First-principles data

With r2SCAN+U, we obtain for CoMnSbO6 (C2, #5) a heat of formation of -1.5 eV atom⁻¹.

With DFT (r2SCAN), we obtain for barium uranium oxide (BaUO4) (R-3m, #166) a calculated density of 8.13 g/cm³, an E_hull (compound itself excluded from the hull) of 79 meV/atom and a cohesive energy Ec of 6.51 eV atom⁻¹. Experiment gives BaUO4 (orthorhombic, Pbcm) a density of 7.56 g/cm³ (298 K).

Calculations on a 10-µm-thick 3C-C drift layer doped to 5 × 10¹⁶ cm⁻³ with VASP (PBE) yield a reverse breakdown voltage of 425 V, a field at which an electron creates 10⁴ electron–hole pairs per centimetre travelled of 5.71 MV/cm, an electron drift speed at breakdown of 1.60 10⁷ cm/s and a hole ionisation threshold energy of 6.28 eV.

Calculations on ruthenium vanadium germanide (Ru2VGe) (Fm-3m, #225) with DFT (r2SCAN) yield a heat of formation of -0.4 eV atom⁻¹.

With DFT (r2SCAN), we obtain for an interstitial H atom (H_i) in Ra3Pd8 intermetallic (P-4m2, #115) a binding energy for single-H insertion of 0.75 eV, a ΔV_rel(H_i) of 7.0 Å^3 and a net cell magnetic moment change ΔM for one added H atom of 0.00 μB.

With a learned potential, on a structure that the potential relaxed and DFT didn't, we obtain for Sm3Sc3Pd2Pt (P-62m) a volume after relaxation with a machine-learning interatomic potential instead of DFT of 22.97 Å³ per atom, an energy of formation ΔEf from a machine-learned interatomic potential at the geometry optimized with that potential rather than DFT of -0.710 eV atom⁻¹ and a machine-learned force field energy above the hull of competing phases (MLFF-optimised geometry, not optimised by DFT) of 31 meV/atom.

With DFT (LDA), we obtain for K2ZnSi2O6 (C2221, #20) a volume per atom of 14 Å³ per atom. Measurements on K2ZnSi2O6 (C2221) find a volume of 14.29 Å³/atom (293 K, diffraction).

With r2SCAN+rVV10, we obtain for Sn2TeO7 (P21212, #18) a heat of formation of -1.5 eV atom⁻¹.

With HSE06+D3, we obtain for lithium palladium chloride (Li2PdCl6) (R-3, #148) a computed smallest direct band-gap energy Eg,dir of 2.99 eV, a calculated density of 3.06 g/cm³ and an E_hull (compound itself excluded from the hull) of -23 meV/atom.

Calculations on the (10-12) surface plane of LaCuPb intermetallic (P63mc, #186) with RPBE yield a RPBE E_ads(N2, molecular) of -0.29 eV.

With B3LYP-D3(BJ), we obtain for GeCl3(N(CC(F)(F)F)CC(F)(F)F) at 100 °C an energy of the transition state on the oxide of 0.47 eV and a reaction energy on oxide of -0.42 eV.

With hybrid DFT (HSE06), we obtain for defect complex of a threefold-coordinated vacancy and an adjacent magnesium impurity in HfO2 at Δμ(O) = −2 eV a thermal trap depth of the first electron of 1.30 eV, an optical ionization energy of the first trapped electron of 2.50 eV, an effective U of 0.684 eV and an EB of 1.83 eV.

Calculations on KVO2(TeO3) (Pna21) with DFT (r2SCAN) yield an ε_elec from r2SCAN of 4.07.

Calculations on orthorhombic PbCl2 with r2SCAN+rVV10 yield a calculated density of 5.89 g/cm³, an E_hull (compound itself excluded from the hull) of 16 meV/atom and a cohesive energy Ec of 3.36 eV atom⁻¹. In the lab, PbCl2 (Pnma) shows a density of 5.85 g/cm³ (specific gravity) and a cohesive energy of 2.7 eV per atom.

With DFT (r2SCAN), we obtain for thallium magnesium bromide (Tl2MgBr4) (I4/mmm, #139) a volume per atom of 33 Å³ per atom.

Calculations on Pb2LaO3I (Pmma) with r2SCAN+rVV10 yield a volume per atom of 22 Å³ per atom.

With our DFT code (rVV10), we obtain for MOF-74(Cd) with 1 out of 6 Cd atoms replaced by Mg and F on the aromatic rings a PH3 binding energy of 99.1 kJ mol⁻¹, a CO2 binding energy of 48.1 kJ mol⁻¹ and a pore-limiting diameter (PLD) of 9.4 Å.

With BEEF-vdW, we obtain for Li2CaO2 (P-3m1) a heat of formation of -2.3 eV atom⁻¹.

With our DFT code (r2SCAN), we obtain for cadmium-doped CuGaSe2 with a dopant concentration of 10^16.2 cm⁻³, grown at 525 °C with anion and copper shares of 1 and 1 respectively an acceptor ionization energy EA of 0.0408 eV and a log10 of the compensating charge density in cm⁻³ of 18.09.

With DFT (r2SCAN), we obtain for potassium bismuth fluoride (K2Bi3F11) (Cm, #8) a heat of formation of -2.7 eV atom⁻¹.

With DFT (r2SCAN), we obtain for Pd6Ge2P (P-6) a net magnetic moment μ of 0.0 Bohr magnetons per atom.

Calculations on La2PdAu intermetallic (Amm2, #38) with DFT (r2SCAN) yield a calculated density of 9.02 g/cm³, an E_hull (compound itself excluded from the hull) of 8 meV/atom, a cohesive energy Ec of 4.71 eV atom⁻¹ and a N(EF) of 0.93 per eV per atom.

With DFT (r2SCAN), we obtain for lithium tantalum molybdenum nitride (Li3TaMoN4) (R3m, #160) a volume per atom of 10 Å³ per atom.

With DFT (r2SCAN), we obtain for HfZr2 intermetallic (P6/mmm, #191) a net magnetic moment μ of 0.0 Bohr magnetons per atom.